Lu2GeO2 (space group I4/mmm) by r2SCAN -> ρ 8.475 g/cm³, average nearest-neighbor distance ⟨d_NN⟩ 2.406 angstrom, lattice parameter a 3.696 angstrom, unit cell dimension c 13.04 angstrom, ⟨d⟩ from the Lu site to its 4 NNs 2.165 angstrom
VSnPtSe6 (space group Cm), spins ferromagnetic by HSE12 -> highest spin moment of any atom 1.894 μ_B
Sm2O2Se (space group P-3m1) by SevenNet-l3i5 (machine-learned potential) -> mean atomic volume 19 A^3/atom [experiment: volume = 18.36 Å³/atom (diffraction)]
ScPt5Sb (space group P4/mmm), +3.6% uniaxial strain along [100], other dimensions held by HISS+SOC -> N(E) within ~0.2 eV of E_F 0.098 states/eV per atom, ΔE vs. the undeformed cell 18.30 meV atom⁻¹, σ (uniaxial, tension positive) 9.318 GPa
MgCd2Zn2O5 (space group C2221) by LDA -> calculated energy gap 0.5 eV
ordered In0.75Ga0.25Te0.25Se0.75 (space group R3m) by PET-OMat-S+D3(BJ) (machine-learned potential) -> bulk elastic modulus 27 GPa
TiTe3Se (space group Ama2) by PBEsol -> ΔE_f -0.5 eV per atom
GaFeInF6 (space group C2) by rMS-RPBEl -> total magnetic moment per atom 0.4 Bohr magnetons per atom
W3S2 (space group I4/mmm) by r²SCAN+rVV10 -> N(E) within ~0.2 eV of E_F 0.770 states/eV per atom
Ag3NiBa2Si2 (space group P3m1), at 2 GPa by r2SCAN -> lattice parameter a 4.361 angstrom, unit cell dimension c 11.21 angstrom, ρ 6.413 g/cm³, average nearest-neighbor distance ⟨d_NN⟩ 2.706 angstrom, minimum first-shell distance around Ag 2.577 angstrom, longest center-to-vertex distance in the Ag coordination polyhedron 2.765 angstrom
AlFeBi2O6 (space group P4/mmm) by HSE06 (remark: doubtful) -> calculated energy gap 1.3 eV
Al3RuHf2 (space group P63/mmc) by r2SCAN -> lattice parameter a 5.233 angstrom, unit cell dimension c 8.444 angstrom, ρ 8.940 g/cm³, average nearest-neighbor distance ⟨d_NN⟩ 2.729 angstrom
NiCo4Ru3 (space group Pm) by MACE-MPA-0 (machine-learned potential) -> isotropic shear modulus μ (Hill approximation) 123.7 GPa, Young's modulus (Voigt–Reuss–Hill average) 314.3 GPa, Hill-averaged Poisson ratio 0.270, polycrystalline longitudinal sound velocity 6.210 km/s, v_t (polycrystal) 3.485 km/s, Debye temperature from elastic constants 501.9 K
ordered Sr0.2Ba0.8Se0.8S0.2 (space group Immm) by PBEsol -> mean atomic volume 34 A^3/atom
Pt4Cu3Co (space group P4/mmm) by r2SCAN -> total magnetic moment per atom 0.4 Bohr magnetons per atom
MoPt2S4Te2 (space group C2/m) by PBEsol (remark: doubtful: it relaxed to a cell whose proportions differ from the given one's by over 8%) -> N(E) within ~0.2 eV of E_F 0.316 states/eV per atom, spin polarization ratio near the Fermi energy 2.48 %, highest spin moment of any atom 0.857 μ_B